Q: What does rVV10 give for C₁₈H₈N₄O₂ in P2₁/c (at 4 GPa)?
A: The volume is 8.4 Å³/atom.
Experimentally, C18H8N4O2 (P21/c) at ambient pressure has a volume of 10.16 Å³/atom (296 K, diffraction).

Task: estimate the HSE result for Sr2WTiO6 in C2/m (-2.4% uniaxial strain along [100]).
Answer: volume 12.1 Å³/atom

Task: estimate the GGA-PBEsol result for Pb3MgSnSe5 in R3m.
Answer: volume 26.4 Å³/atom

Task: estimate the GFN1-xTB (tight binding) result for TiVN₂ in R3̄m (-1.5% (0001) biaxial strain).
Answer: volume 8.2 Å³/atom

Q: What does r²SCAN give for Pd₂CuGa in P4/mmm (+0.8% (001) biaxial strain)?
A: The volume is 13.8 Å³/atom.

Q: What does r²SCAN give for RbTlSc₂S₄ in P6̄m2?
A: The volume is 23.8 Å³/atom.

Task: estimate the r²SCAN result for GeGa₂S₄ in I4̄m2.
Answer: volume 18.8 Å³/atom

Q: What does r²SCAN+rVV10 give for KLiMnCl₆ in P312?
A: The volume is 25.3 Å³/atom.

Q: What does GGA-PBEsol give for SrPdPt₂O₆ in Cmmm?
A: The volume is 12.2 Å³/atom.

Task: estimate the GGA-PBEsol result for MoAlO₂ in R3̄m.
Answer: volume 10.9 Å³/atom

Task: estimate the r²SCAN+rVV10 result for WReS₂Se₂ in P6̄m2.
Answer: volume 19.6 Å³/atom

Q: What does GGA-PBEsol give for keatite (SiO₂)?
A: The volume is 14.3 Å³/atom.
Measurements on it find a volume of 13.22 Å³/atom (293 K, diffraction).

Task: estimate the r²SCAN result for Ta₄Ru₂CoCu in Amm2.
Answer: volume 15.3 Å³/atom

Task: estimate the PET-OMat-S (machine-learned potential) result for Pt₂Ni₂Ge₃Si in Pm.
Answer: volume 15.0 Å³/atom

Task: estimate the SCAN+rVV10 result for SbAlPAs in Cm.
Answer: volume 23.8 Å³/atom

Q: What does GGA-PBEsol give for shandite-type Co₃Sn₂S₂ (-1.5% (101̄0) biaxial strain)?
A: The volume is 14.7 Å³/atom.
Measurements on unstrained Co3Sn2S2 (R-3m) find a volume of 15.54 Å³/atom (diffraction).

Task: estimate the HISS result for Ru₂Ni₃Al₃Si₂ in Amm2 (+1% (001) biaxial strain).
Answer: volume 11.9 Å³/atom

Q: What does GGA-PBEsol give for Ca2Ni3CuSnSi in P3m1?
A: The volume is 18.2 Å³/atom.

Task: estimate the HSE result for KTlCa2Br6 in R3.
Answer: volume 35.8 Å³/atom

Task: estimate the HSE06+D3 result for Hf2PdS6 in P-1.
Answer: volume 21.0 Å³/atom

Task: estimate the PET-OMat-S (machine-learned potential) result for SnC in R3m.
Answer: volume 16.4 Å³/atom

Q: What does SevenNet-l3i5 (machine-learned potential) give for Fe₃Pt₂Co₃ in P4̄m2?
A: The volume is 12.4 Å³/atom.

Task: estimate the r²SCAN result for Ru2Si in P-62m.
Answer: volume 13.1 Å³/atom

Task: estimate the GGA-PBEsol result for Al₃P₂As in Immm.
Answer: volume 16.7 Å³/atom